Computed values

We ran DFT (r2SCAN) on Ba3In2O4S2 (101) [I4/mmm, no. 139] (4.2 Å film) and found that its E_vac − E_CBM is 3.6 eV. When a sheet of HfPt3Se8 [C2/m] (2 layers) is calculated with DFT (r2SCAN), the E_vac − E_CBM is 4.8 eV. When a 2D slab of Ga2TeS is calculated with r2SCAN+D4, the E_vac − E_CBM is 4.0 eV. We ran hybrid DFT (HSE06) on a (001) surface slab of CsHg2GaSe4 (about 9 Å thick (on the ordered crystal's own axes), with Cd for the outermost Hg) and found that its E_vac − E_CBM is 3.5 eV. We ran HSEsol on AgNO3 (001) [P2_12_12, no. 18] (5.1 Å film) and found that its E_vac − E_CBM is 3.7 eV. When ScTe4 (101) [P4/mcc, no. 124] (9.7 Å film) is calculated with HISS+SOC, the E_vac − E_CBM is 4.8 eV. When Na2TlAs (010) [P2_1/m, no. 11] (9.1 Å film) is calculated with DFT-PBEsol, the E_vac − E_CBM is 3.1 eV. When CaAuSb (10-10) [P6_3mc, no. 186] (8.1 Å film) is calculated with DFT-PBEsol, the E_vac − E_CBM is 4.2 eV. When the (110) surface of Ac2Cu2O5 [C2/m] (7.8 Å film) is calculated with hybrid DFT (HSE06), the E_vac − E_CBM is 2.2 eV. When a 2D slab of MgVI4 [P2/m, no. 10] (1 layer) is calculated with MS1, the E_vac − E_CBM is 2.8 eV. We ran optB88-vdW on Sr2ZnO3 (001) [C2/c, no. 15] (5.9 Å film) and found that its E_vac − E_CBM is 2.8 eV. We ran hybrid DFT (HSE06) on FeSeS (010) [P2_1/c, no. 14] (5.5 Å film) and found that its E_vac − E_CBM is 3.9 eV. We ran HSEsol on a (11-20) film of FrLuSe2 (about 8 Å thick (on the ordered crystal's own axes)) and found that its E_vac − E_CBM is 2.0 eV. When the (10-10) surface of InBiSe2 [R-3m] (6.1 Å film) is calculated with DFT (r2SCAN), the E_vac − E_CBM is 3.9 eV. When the (11-20) surface of CdHgS2 [P3m1] (10.4 Å film) is calculated with HSE12s, the E_vac − E_CBM is 4.2 eV. When Al2BPAs2 (11-20) [P3m1, no. 156] (5.6 Å film) is calculated with vdW-DF, the E_vac − E_CBM is 4.3 eV. We ran r2SCAN+D3(BJ) on a sheet of ZrSe2 [P63mc] (1 layer) and found that its E_vac − E_CBM is 5.1 eV. In the lab, ZrSe2 (P-3m1) shows an electron affinity of 5.02 eV ((001) face, photoemission threshold minus known band gap). We ran HISS on LaYS3 (100) [P2_1/m, no. 11] (15.6 Å film) and found that its E_vac − E_CBM is 4.1 eV. When a (001) surface slab of Pb2RuBiO6 (about 8 Å thick (on the ordered crystal's own axes), with Ba for the outermost Pb) is calculated with DFT-PBEsol, the E_vac − E_CBM is 2.4 eV. We ran DFT (r2SCAN) on the (11-20) surface of GeHfO3 [R3m] (8.6 Å film) and found that its E_vac − E_CBM is 2.6 eV. We ran DFT (r2SCAN) on Ag2GeSiS4 (110) [Pmn2_1, no. 31] (10.3 Å film) and found that its E_vac − E_CBM is 3.4 eV. When rhombohedral La2CoMnO6 (11-20) (8.2 Å film) is calculated with hybrid DFT (HSE06), the E_vac − E_CBM is 4.4 eV. When matlockite-type TbOCl (100) (5.8 Å film) is calculated with DFT-PBEsol, the E_vac − E_CBM is 3.9 eV. We ran DFT-PBEsol on a (100) surface slab of BeTl2SiTe4 (about 8 Å thick (on the ordered crystal's own axes), with Se for the outermost Te) and found that its E_vac − E_CBM is 5.0 eV. We ran DFT-PBEsol on a neutral Mn-on-Cl antisite in a sheet of CaMnCl6 (32-atom cell) (remark: doubtful: a label or description may not fit the structure that was computed) and found that its E_vac − E_CBM is 6.3 eV. We ran DFT (r2SCAN) on a (001) surface slab of TlCO2H (about 9 Å thick) and found that its E_vac − E_CBM is 3.1 eV. We ran HISS on the (100) surface of NaFeF3 [Pnma] (8.5 Å film) and found that its E_vac − E_CBM is 1.9 eV. We ran DFT (r2SCAN) on Fr2NaAlCl6 (110) [Fm-3m, no. 225] (10.9 Å film) and found that its E_vac − E_CBM is 2.4 eV. We ran MS-PBEl on CsK2At3 (10-10) [P-3m1, no. 164] (9.0 Å film) and found that its E_vac − E_CBM is 1.7 eV. When KZn4P3 (11-20) [R-3m, no. 166] (10.0 Å film) is calculated with sX-LDA, the E_vac − E_CBM is 3.5 eV. We ran MS1 on bromine at the chlorine position (Br_Cl) in a sheet of SbSeCl (1 in 12) (remark: doubtful) and found that its E_vac − E_CBM is 4.4 eV. When the (111) surface of Cs2CeCl6 [Fm-3m] (6.1 Å film) is calculated with r2SCAN+D4, the E_vac − E_CBM is 5.3 eV.